DFT results

| Formula | Symmetry | Case | observed | Method | Remark | Result |
|---|---|---|---|---|---|---|
| TiPdGe | P-62m | - | - | r²SCAN | - | ratio of the second-largest to the largest principal plasma energy 0.67; integrated solar absorptance A_sol of an optically flat surface 46 %; visible light transmittance of a film 10 nm thick 23 %; plasmonic quality factor −ε1/ε2 at 633 nm 0.00; reflectance R at λ = 633 nm 49 %; reflectance difference between polarizations at 633 nm 2 points |
| dolomite-type SrSnB2O6 | - | - | - | r²SCAN | - | bulk modulus B 118 GPa |
| gallium tin oxide Ga2SnO4 | Ama2, No. 40 | - | - | Slack's formula on r2SCAN's elastic constants | - | phonon thermal conductivity at T = 300 K (Slack model) 1.3 W m-1 K-1 |
| CdAsP | Pna21, No. 33 | temperature: 300 | - | HSE | - | c-axis κl at T = 300 K obtained by solving the BTE at the HSE06 level 7.62 W m-1 K-1 |
| barium palladium germanide BaPdGe2 | Cmcm, No. 63 | - | - | r2SCAN, harmonic | - | lowest optical phonon frequency ω_opt(Γ) in r2SCAN (< 0 if imaginary) 74 cm^-1; r2SCAN maximum zone-center phonon frequency without the nonanalytic correction 204 cm^-1; lowest phonon frequency at cell-doubling wave vectors from r2SCAN (negative values denote imaginary modes) 38 cm^-1; r²SCAN minimum phonon frequency (negative if imaginary, otherwise set to 0) 0 cm^-1; ω_max (r2SCAN) 207 cm^-1; r²SCAN mean phonon frequency 114 cm^-1 |
| samarium osmium oxide Sm6OsO12 | R-3, No. 148 | - | - | r²SCAN | - | bulk modulus B 148 GPa |
| Sm2Ge2O7 | C2/m, No. 12 | - | - | r²SCAN | - | modulus of rigidity 43 GPa; modulus of elasticity 116 GPa |
| InZr4Te8 | R-3m | - | - | r²SCAN | - | heat of formation -1.0 eV atom⁻¹ |
| tantalum niobium oxide TaNbO4 | I41/a, No. 88 | - | - | r²SCAN | - | bulk modulus B 247 GPa |
| Dy2Hg3Sn3 intermetallic | Pmmm, No. 47 | - | - | r²SCAN | 4f moments left out | total magnetic moment per atom 0.0 μB/atom |
| CuZn2GaTe4 | I-42m | - | - | an optimally tuned hybrid (PBE-based, with a spin-orbit correction) | - | offset of the lowest direct gap above the band gap, calculated with the optimally tuned hybrid 0.00 eV |
| alumotantite (TaAlO4) | - | - | TaAlO4 (C2/m): thermal conductivity = 3.9 W/(m K) (polycrystal, 94.5% dense, 298 K, laser flash with DSC heat capacity) | Boltzmann equation in r2SCAN | - | off-diagonal fraction κOD/κL at 300 K (BTE, r2SCAN) 5.53 %; max-to-min anisotropy ratio of the phonon thermal conductivity at 300 K from r²SCAN BTE calculations 2.04; lowest directional κL at 300 K (r2SCAN) 6.89 W m-1 K-1; mean phonon Γ/ω at 300 K (r2SCAN BTE) 1.23 %; Tr(κL)/3 at 300 K from DFT (r2SCAN) and the Boltzmann transport equation 11.20 W m-1 K-1 |
| Pb2TeSe | R-3m | - | PbSe0.5Te0.5 (alloy, Fm-3m): band gap = 0.3 eV (300 K, optical gap) | HSE | - | calculated minimum vertical gap between the valence and conduction bands 0.94 eV; calculated SOC-corrected band gap 0.20 eV |
| Sr2SbCl | R-3m, No. 166 | - | - | r²SCAN | - | modulus of rigidity 13 GPa; modulus of elasticity 34 GPa |
| indium aluminum nitride In3AlN4 | Cm, No. 8 | - | - | r²SCAN | - | modulus of rigidity 68 GPa; modulus of elasticity 177 GPa |
| AgZn2InTe4 | I-4 | - | - | HSEsol | - | calculated energy band gap 1.3 eV |
| holmium scandium oxide HoScO3 | Pnma, No. 62 | (121)-oriented surface | - | r²SCAN | - | E_surf 1.4 J m⁻² |
| sodium gallium tungsten oxide NaGaW2O8 | C2/c, No. 15 | temperature: 900, bands: hse06, carriers: electrons, doping: 19 | - | perturbation theory (r2SCAN+U) | - | high-frequency dielectric constant ε∞ used in the AMSET calculation 4.3 |
| La3ScO6 | R-3 | - | - | r²SCAN | - | κph,a (300 K, r2SCAN BTE) 5.58 W m-1 K-1; b-axis lattice thermal conductivity at 300 K from the Boltzmann transport equation with r2SCAN 5.58 W m-1 K-1; lattice contribution to the c-axis thermal conductivity at 300 K from Boltzmann transport theory at the r2SCAN level 4.90 W m-1 K-1; thermal-conductivity-weighted median phonon mean free path at 300 K from r2SCAN BTE calculations 67.4 nm; average LTC at 300 K excluding isotope scattering, from r2SCAN Boltzmann transport calculations 5.35 W m-1 K-1; τ_4ph⁻¹/τ_tot⁻¹ for heat-carrying modes (r2SCAN-BTE, T = 300 K) 2.7 % |
| sodium indium chloride NaInCl3 | R3, No. 146 | (10-14)-oriented surface | - | r²SCAN | - | E_surf 0.2 J m⁻² |
| NaSbS2 | C2/m, No. 12 | - | - | r2SCAN+rVV10 | without LO-TO splitting | highest-frequency Γ mode without LO–TO splitting 312 cm^-1 |
| zinc beryllium telluride ZnBeTe2 | I-42d, No. 122 | temperature: 300 | - | r2SCAN+rVV10 | - | lattice thermal conductivity along the most conductive direction at 300 K (BTE, r2SCAN) 17.11 W m-1 K-1; average LTC at 300 K excluding isotope scattering, from r2SCAN Boltzmann transport calculations 17.69 W m-1 K-1; τ_4ph⁻¹/τ_tot⁻¹ for heat-carrying modes (r2SCAN-BTE, T = 300 K) 9.8 %; thermal-conductivity-weighted median phonon mean free path at 300 K from r2SCAN BTE calculations 201.8 nm; κph,a (300 K, r2SCAN BTE) 17.11 W m-1 K-1; b-axis lattice thermal conductivity at 300 K from the Boltzmann transport equation with r2SCAN 17.11 W m-1 K-1 |
| strontium tantalum oxide Sr5Ta2O10 | Cmc21, No. 36 | - | - | r2SCANh | - | mean atomic volume 15 Å³ per atom |
| Y2AgAl3 intermetallic | R-3m, No. 166 | - | - | r²SCAN | - | crystal density 5.00 g/cm^3; decomposition energy (negative if stable) 14 meV per atom; cohesive energy of the solid 4.16 eV atom⁻¹; density of states at the Fermi energy 0.59 per eV per atom |